Calculated properties

We ran DFT-PBEsol on trigonal Ti<sub>2</sub>SiMoC<sub>4</sub> in P3m1 and found that its density of states within about 0.2 eV of the Fermi energy is 0.281 states/eV per atom, its isotropic shear modulus μ (Hill approximation) is 57.51 GPa, its Hill Young's modulus E<sub>H</sub> is 157.2 GPa, its C11 is 299.1 GPa, its C12 is 142.9 GPa and its C13 is 138.1 GPa.
We ran DFT-PBEsol on SiGe3N4O2 in P1 (+4.5% biaxial strain in the (001) plane) and found that its atomic volume is 14.2 Å3/atom.
We ran AM05 on V2Re2Mo3 in C2/m (remark: doubtful: it includes the strain energy of another functional's geometry) and found that its formation energy per atom is -0.14 eV per atom.
When monoclinic NaBa<sub>2</sub>Fe<sub>2</sub>N<sub>3</sub> in C2/c is calculated with DFT-PBEsol, the atomic volume is 17.1 Å3/atom.
When cubic Co<sub>8</sub>Fe<sub>4</sub>AlSi<sub>3</sub> in Pm-3m is calculated with SevenNet-0 (machine-learned potential), the lowest ω<sub>opt</sub>(Γ) (< 0 if imaginary) is 57.19 cm^-1.
We ran optB88-vdW+U+SOC on PbMn2F6 in P-31m (spins alternating (11-20) planes) and found that its magnetic moment is 0.00 μ_B/atom.
When orthorhombic Mg<sub>3</sub>MoN<sub>3</sub> in Cmcm (+0.8% (001) biaxial strain) is calculated with DFT-r2SCAN, the atomic volume is 11.6 Å3/atom.
When cubic MnPtSn in F-43m (using the UPtSn cell parameters) is calculated with r2SCAN+SOC, the magnetic moment is 1.43 μ_B/atom. When unstrained MnPtSn (C1b, F-43m) is measured, the saturation moment per atom is 1.17 μB.
We ran DFT-PBEsol on tetragonal NaMnAsO<sub>4</sub> in I-4 (ferromagnetic alignment) and found that its atomic volume is 15.6 Å3/atom. When NaMnAsO4 (Pnma) is measured, the volume is 12.76 Å³/atom (diffraction).
When trigonal Al<sub>2</sub>Ga<sub>2</sub>P<sub>3</sub>As in P3m1 is calculated with WC, the calculated band gap E<sub>g</sub> is 1.32 eV.
When Zr3Ru3GeSi2 in P-62m is calculated with DFT-PBEsol, the lowest ω<sub>opt</sub>(Γ) (< 0 if imaginary) is 90.29 cm^-1.
We ran SevenNet-0 (machine-learned potential) on tetragonal Y<sub>3</sub>ZnN in P4/mmm and found that its lowest ω<sub>opt</sub>(Γ) (< 0 if imaginary) is 56.24 cm^-1.
We ran PET-OMAD-S+D3(BJ) (machine-learned potential) on monoclinic Be<sub>2</sub>CdSe<sub>3</sub> in Cc and found that its formation energy per atom is -0.65 eV per atom.
When tetragonal Nb<sub>5</sub>MoPt<sub>4</sub> in P4/mmm is calculated with DFT-HSE06, the calculated band gap E<sub>g</sub> is 0.00 eV.
When monoclinic ordered Zn<sub>0.5</sub>Cd<sub>0.5</sub>Se<sub>2</sub> in P2<sub>1</sub>/c (under +4.5% shear between [001] and [010]) is calculated with DFT-PBEsol (remark: doubtful), the electron effective mass m* is 0.28 m0.
We ran EAM (force field) on orthorhombic Ti<sub>2</sub>Mo<sub>5</sub>Co in Pmmm (uniaxially strained by +2% along [100]) and found that its strain-induced change in total energy is 4.388 meV atom⁻¹ and its uniaxial tensile stress (negative in compression) is 4.481 GPa.
When rhombohedral InScZnO<sub>4</sub> in R3m (+1% (0001) biaxial strain) is calculated with DFT-r2SCAN, the strain-induced change in total energy is 2.387 meV atom⁻¹ and the mean biaxial stress (tension positive) is 3.154 GPa.
We ran rev-vdW-DF2 on hexagonal Sn<sub>4</sub>SiC<sub>3</sub> in P-6m2 and found that its atomic volume is 20.4 Å3/atom.
We ran DFT-r2SCAN on VGe2 in I4/mmm and found that its density ρ is 7.502 g/cm3, its mean NN distance is 2.638 Å, its a is 3.259 Å, its c-axis length is 8.180 Å and its average V-site bond length (10 nearest neighbors) is 2.677 Å.
When trigonal ZrP<sub>2</sub>O<sub>6</sub>Cl<sub>2</sub> in P-3m1 is calculated with rev-vdW-DF2, the isotropic shear modulus μ (Hill approximation) is 32.63 GPa, the Hill Young's modulus E<sub>H</sub> is 78.73 GPa, the C11 is 146.0 GPa, the C12 is 53.16 GPa and the C13 is 20.21 GPa.
When tetragonal Co<sub>3</sub>AgAl<sub>3</sub> in I4mm is calculated with PET-OMat-S (machine-learned potential), the atomic volume is 13.7 Å3/atom.
When tetragonal Mg<sub>4</sub>CuGa in I422 is calculated with DFT-PBEsol, the atomic volume is 18.8 Å3/atom.
We ran PBEsol+D3 on monoclinic Sr<sub>2</sub>SnS<sub>3</sub> in C2/m (remark: doubtful: it includes the strain energy of another functional's geometry) and found that its energy relative to the Immm ordering is 11.97 meV atom⁻¹.
We ran r2SCAN+D3(BJ) on HfSnO4 in P-3m1 and found that its electron effective mass m* is 0.46 m0.